Mn2ZnS3 (Immm), +4.5% uniaxial strain along [001] by HSEsol (remark: not the ground state) -> largest local spin magnetic moment μ_spin 4.357 μ_B
ilmenite-type MnGeO3 (R-3, no. 148) by WC -> largest local spin magnetic moment μ_spin 4.289 μ_B; vs experiment: ordered moment 4.6 μB (for Mn, at 4.2 K, by neutron diffraction, on a powder)
Ca2CrSbO5 (Ima2) by r²SCAN -> largest local spin magnetic moment μ_spin 2.750 μ_B
CrNbS4 (Cmmm) by PBEsol (remark: doubtful) -> largest local spin magnetic moment μ_spin 2.249 μ_B
Mg3CrAl9Si5 (P-62m, no. 189) by PBE -> largest local spin magnetic moment μ_spin 0.560 μ_B
CoZnO2 (P3m1, no. 156), P3m1 order with 17% unlike pairs by SCAN -> largest local spin magnetic moment μ_spin 2.634 μ_B
MgZnV2F10 (C2, no. 5) by WC -> largest local spin magnetic moment μ_spin 1.473 μ_B
Ti2RuFeO6 (R3, no. 146) by LDA+U -> largest local spin magnetic moment μ_spin 3.605 μ_B
Na6Ti2CrF18 (P321) by r²SCAN -> largest local spin magnetic moment μ_spin 1.950 μ_B
MgLa12Fe6 (Immm, no. 71) by PBE -> largest local spin magnetic moment μ_spin 1.500 μ_B
MnP2O7 (P2_1, no. 4) by r²SCAN -> largest local spin magnetic moment μ_spin 2.860 μ_B
MnS (Cmc2_1, no. 36), -2.25% uniaxial strain along [100] by revPBE -> largest local spin magnetic moment μ_spin 3.959 μ_B; vs experiment: unstrained MnS (α, Fm-3m): ordered moment 5 μB (for Mn, low temperature, neutron diffraction)
In2MnSnTe4 (I-42m, no. 121), +0.8% biaxial strain in the (001) plane by PBEsol -> largest local spin magnetic moment μ_spin 4.037 μ_B, strain energy Es 0.466 meV per atom, mean in-plane stress σ∥ (positive = tensile) 0.357 GPa
Sr4MgV3O12 (P1, no. 1) by PBE+U -> largest local spin magnetic moment μ_spin 0.970 μ_B
Fe2Co4InAl (R-3m, no. 166), +1.2% biaxial strain in the (0001) plane by PBE -> largest local spin magnetic moment μ_spin 2.783 μ_B, strain energy Es 3.896 meV per atom, mean in-plane stress σ∥ (positive = tensile) 4.048 GPa
α-FeF3, +1.5% biaxial strain in the (0001) plane by HSE03 -> largest local spin magnetic moment μ_spin 4.131 μ_B; vs experiment: unstrained FeF3 (rhombohedral, R-3c): ordered moment 4.45 μB (for Fe, neutron diffraction)
EuFe2PAs (I4mm, no. 107), -1.6% uniaxial strain along [100] by PBE -> largest local spin magnetic moment μ_spin 6.495 μ_B, strain energy Es 2.122 meV per atom, uniaxial stress (tension positive) -2.656 GPa
FeC2N2S2 (P-1, no. 2), +1.6% biaxial strain in the (001) plane, other dimensions held by optB88-vdW -> largest local spin magnetic moment μ_spin 1.870 μ_B; vs experiment: unstrained FeC2N2S2 (C2/m): ordered moment 4.95 μB (for Fe, 10 K, neutron powder diffraction)
Mn3NiV8O16 (Cm, no. 8) by PBE+U -> largest local spin magnetic moment μ_spin 4.570 μ_B
HfV2Au4Si4 (Immm, no. 71) by PBE -> largest local spin magnetic moment μ_spin 0.000 μ_B
FePb2TaO6 (Fm-3m, no. 225), +1% biaxial strain in the (111) plane by WC (remark: doubtful) -> largest local spin magnetic moment μ_spin 3.990 μ_B; vs experiment: unstrained FePb2TaO6 (alloy, R3m): ordered moment 3.08 μB (for Fe, 10 K, neutron powder diffraction)
Li2NiW2O8 (P-1), -0.5% biaxial strain in the (010) plane by PBE -> largest local spin magnetic moment μ_spin 1.633 μ_B; vs experiment: Li2NiW2O8 (P-1): ordered moment 1.8 μB (for Ni, at 1.5 K, by neutron diffraction, on a powder)
A-Gd2O3 by HSE03 -> largest local spin magnetic moment μ_spin 6.847 μ_B
Fe (Fm-3m, no. 225) by SCAN (remark: doubtful) -> largest local spin magnetic moment μ_spin 2.807 μ_B; vs experiment: Fe (γ (fcc)): ordered moment 0.7 μB (for Fe, precipitates in fcc copper, 1.5-4.6 K, neutron diffraction)
CdMnV2O6 (Pc) by r²SCAN -> largest local spin magnetic moment μ_spin 4.500 μ_B
Eu4ZrAl15 (R-3m) by PBE+U -> largest local spin magnetic moment μ_spin 6.670 μ_B
BaSr3Co4F16 (Cm) by PBE+U -> largest local spin magnetic moment μ_spin 2.800 μ_B
SrPbNd4O8 (Amm2) by r²SCAN -> largest local spin magnetic moment μ_spin 2.903 μ_B
Pb4CrV3O13 (R3m, no. 160) by r²SCAN -> largest local spin magnetic moment μ_spin 2.760 μ_B
Ni20B6Sn3 (Fm-3m), -3% uniaxial strain along [111] by PBEsol -> largest local spin magnetic moment μ_spin 0.000 μ_B
Sr4Mg3MnF16 (Cm) by r²SCAN -> largest local spin magnetic moment μ_spin 4.610 μ_B
MnGe3Te4 (Cmmm, no. 65) by PBE -> largest local spin magnetic moment μ_spin 4.176 μ_B